Compound & Space group & System & Functional & Remark & Result & experiment \\
\hline
InAlO$_{3}$ (indium aluminum oxide) & P6$_{3}$/mmc & (10$\bar{1}$2) surface & r²SCAN & - & E$_{surf}$ 1.46 J m⁻² & - \\
Co3GaAl3 & R-3m & - & r²SCAN & the magnetic order is undecided & net spin moment 0.00 μ_B/atom & - \\
LuTiB$_{4}$ (lutetium titanium boride) & P6/mmm & (11$\bar{2}$4) surface & r²SCAN & - & E$_{surf}$ 2.94 J m⁻² & - \\
Sc$_{2}$SeO$_{6}$ & P2$_{1}$2$_{1}$2$_{1}$ & - & r²SCAN & - & calculated density 4.41 g cm⁻³; formation energy ΔE$_{cp}$ relative to the most competing phases 37 meV/atom; E$_{coh}$ per atom 5.50 eV atom⁻¹ & - \\
NiRh$_{3}$ intermetallic & P6$_{3}$/mmc & - & r²SCAN & - & incompressibility 251 GPa & - \\
Sc$_{3}$Ir$_{3}$Ge$_{2}$B & P$\bar{6}$2m & - & Ziman's formula (on r2SCAN's electron-phonon coupling, with PBEsol's spin-orbit correction) & - & d ln ρ$_{e}$-ph/dT at T = 300 K (r2SCAN, SOC-corrected where applicable) 0.364 % per K & - \\
ScInTe3 & R3m & - & r2SCAN+rVV10 & - & formation energy -0.86 eV atom⁻¹ & - \\
Hf$_{4}$NiAs (hafnium nickel arsenide) & I422 & gap: HSE06 & an index that was given by hand & with an index that was given by hand & reticle-induced offset in best focus between two pitches 11.4 nm; thickness for OD 3 at 193 nm 62 nm; dense-line contrast of the mask 94.0 %; film refractive index at 193 nm 1.19; k (film, λ = 193 nm) 1.81 & - \\
AgSe2 & Pnnm & - & anisotropic Eliashberg theory in r2SCAN & - & superconducting transition temperature from anisotropic Eliashberg theory in r2SCAN, including any correction for spin-orbit coupling 1.2 K & - \\
Rh2SnSb & Pmc21 & - & r2SCAN+rVV10 & - & formation energy -0.57 eV atom⁻¹ & - \\
Cu2CdSiTe2S2 & C2 & - & HSE06 with spin-orbit coupling & - & E$_{g}$,dir − E$_{g}$ (HSE06+SOC) 0.00 eV; SOC-induced band gap narrowing (HSE06) 0.07 eV & - \\
In$_{2}$Te$_{2}$S & Imm2 & - & r2SCAN+rVV10 & - & calculated density 5.25 g cm⁻³; formation energy ΔE$_{cp}$ relative to the most competing phases 45 meV/atom; E$_{coh}$ per atom 3.17 eV atom⁻¹ & - \\
Ca$_{2}$Bi$_{10}$O$_{17}$ (calcium bismuth oxide) & P1 & - & r²SCAN & - & r2SCAN electronic dielectric constant 5.40 & - \\
Ba$_{4}$In$_{6}$O$_{13}$ (barium indium oxide) & Iba2 & - & r²SCAN & - & phonon MFP at 50% of cumulative κ$_{L}$ at 300 K from the Boltzmann transport equation with r2SCAN 19.9 nm; average lattice thermal conductivity κ$_{L}$ at 300 K without isotope scattering (Boltzmann transport equation, r2SCAN) 1.63 W/mK; proportion of heat-carrying phonon scattering due to four-phonon interactions in an r2SCAN BTE calculation at 300 K 11.7 % & - \\
Ca$_{2}$AgGa$_{3}$ intermetallic & Cm & - & linear response in r2SCAN & - & electron-phonon mass enhancement parameter λ 0.43 & - \\
Zn$_{5}$Te$_{4}$S & I$\bar{4}$ & - & r²SCAN & - & incompressibility 54 GPa & - \\
Sc$_{2}$RhIn intermetallic & Fm$\bar{3}$m & spin-orbit: if heavy & isotropic Eliashberg theory in r2SCAN & - & T$_{c}$ (iso. Eliashberg, r2SCAN, incl. any SOC correction) 2.8 K & - \\
wurtzite-stannite Cu$_{2}$MgSiS$_{4}$ & - & - & HSE & - & calculated band gap E$_{g}$ 3.13 eV & band gap = 3.2 eV (powder, UV/Vis/NIR diffuse reflectance) \\
Sc$_{3}$PdCu$_{8}$ intermetallic & R$\bar{3}$m & - & r²SCAN & - & shear modulus of elasticity 44 GPa; E 119 GPa & - \\
Mg$_{3}$RuO$_{6}$ (magnesium ruthenium oxide) & R$\bar{3}$ & - & r²SCAN & - & calculated density 4.20 g cm⁻³; formation energy ΔE$_{cp}$ relative to the most competing phases 59 meV/atom; E$_{coh}$ per atom 4.96 eV atom⁻¹; DOS at the Fermi level 0.31 per eV per atom & - \\
cristobalite-type BAsO4 & I-4 & - & r²SCAN & - & r2SCAN Boltzmann-transport lattice thermal conductivity κ$_{l}$ along the best-conducting direction at 300 K 42.59 W/mK & - \\
Cd3In2S6 & R3 & - & r2SCAN+rVV10 & - & calculated density 4.46 g cm⁻³; formation energy ΔE$_{cp}$ relative to the most competing phases 60 meV/atom; E$_{coh}$ per atom 3.27 eV atom⁻¹ & - \\
Ni$_2$CaLiP$_2$ & P$\bar{3}$m1 & - & r2SCAN+rVV10 & - & incompressibility 104 GPa & - \\
InAlSb$_{2}$ (indium aluminum antimonide) & P$\bar{4}$m2 & temperature: 300 & HSE & - & BTE-calculated κ$_{latt}$ in the direction of easiest heat flow at 300 K (DFT-HSE06) 19.57 W/mK; mean lattice contribution to the thermal conductivity at 300 K with all elements monoisotopic (Boltzmann equation, HSE06) 18.29 W/mK; relative weight of the four-phonon channel in the scattering of phonons that carry heat, from HSE06-based Boltzmann transport at 300 K 15.2 %; thermal-conductivity-weighted median phonon mean free path at 300 K from HSE06 BTE calculations 249.4 nm; κ$_{ph}$(300 K) along a from HSE06 Boltzmann transport calculations 19.57 W/mK; κ$_{lat}$ along the b axis at 300 K from the phonon Boltzmann equation in HSE06 19.57 W/mK & - \\
Pr2Pt4Al3 & Cmce & - & r²SCAN & - & atomic volume 18.8 Å3/atom & - \\
Zn$_{2}$SiSe$_{4}$(103) surface & I$\bar{4}$ & - & r2SCAN+rVV10 & may be polar & E$_{surf}$ 0.68 J m⁻² & - \\
La$_{2}$PbO (lanthanum lead oxide) & P4/nmm & - & Boltzmann equation in the hybrid HSE06 & without scattering by electrons; metallic, and in good metals electrons carry most of the heat; the lattice part leaves out scattering by electrons, so may be too high & ratio of κ$_{L}$ along the most conductive direction to that along the least conductive at 300 K (Boltzmann transport, HSE06) 2.57; HSE06-BTE phonon thermal conductivity at 300 K, minimised over all directions 2.75 W/mK; κ$_{l}$,avg (HSE06, T = 300 K) 5.64 W/mK & - \\
Sc$_{6}$CN$_{2}$(100) surface & C2/m & - & r²SCAN & - & E$_{vac}$ − E$_{F}$ 2.69 eV & - \\
CaCd$_{2}$ZnSe$_{4}$ (calcium cadmium zinc selenide) & I$\bar{4}$ & - & HSE & - & calculated minimum direct band gap 2.32 eV & - \\
Ag3PTe2S2 & Pmn21 & - & Boltzmann equation in r2SCAN & - & r2SCAN average phonon linewidth-to-frequency ratio at 300 K 12.3 % & - \\
CrP2O7 & P21/c & - & Slack's formula on r2SCAN+U's elastic constants & - & phonon thermal conductivity at T = 300 K (Slack model) 2.9 W/mK & - \\
CsCl-type ScZn & - & - & r²SCAN & - & line resistivity at 8 nm linewidth and 300 K (square cross-section, r2SCAN with any spin-orbit coupling correction) 30.8 micro-ohm cm; r2SCAN Drude scattering time τ of electrons at 300 K, including any SOC correction 10.6 fs; Ziman resistivity ρ$_{e}$-ph at T = 77 K (r²SCAN plus SOC correction, if any) 3.23 micro-ohm cm; plasma energy ħω_p (r2SCAN) 4.75 eV; d ln ρ$_{e}$-ph/dT at T = 300 K (r2SCAN, SOC-corrected where applicable) 0.364 % per K; r2SCAN electrical resistivity anisotropy ratio (max/min, including any SOC correction) 1.00 & - \\